Simulation summary

* PtPd2Ga (Fmmm): PBEsol volume 14.6 Å3/atom
* Li₂Mg₂SbP (P4mm): HSE06 volume 21.4 Å3/atom
* Cr₄IrRh₃ (I4/mmm): HSE06 volume 12.5 Å3/atom
* Cd₄SSe₃ (Pm): PBEsol volume 27.2 Å3/atom
* HfFeIrIn (F-43m): SCAN volume 15.6 Å3/atom
* Ba₃SrNb₂O₉ (P3̄m1), +2% axial strain in the [112̄0] direction: r²SCAN volume 15.8 Å3/atom [measured: unstrained Ba3SrNb2O9 (P63/mmc): volume = 16.33 Å³/atom (diffraction)]
* AuGe₂SiP₄ (Fmm2): SOGGA (remark: doubtful: it relaxed to a cell whose proportions differ from the given one's by over 8%) volume 19.5 Å3/atom
* BaSrLaHfO₆ (Cm): PBEsol volume 15.8 Å3/atom
* Mn (R-3m), at 5 GPa: r²SCAN volume 10.3 Å3/atom [measured: Mn (I-43m) at ambient pressure: volume = 12.21 Å³/atom (298 K, diffraction)]
* Ta₂MoAu (Fm3̄m): PBEsol volume 16.9 Å3/atom
* CdZn2HgSeTe3 (Cm), +2% biaxial strain in the (001) plane: PET-OMAD-S+D3(BJ) (machine-learned potential) volume 28.8 Å3/atom
* KO3At (R3c): r²SCAN volume 16.7 Å3/atom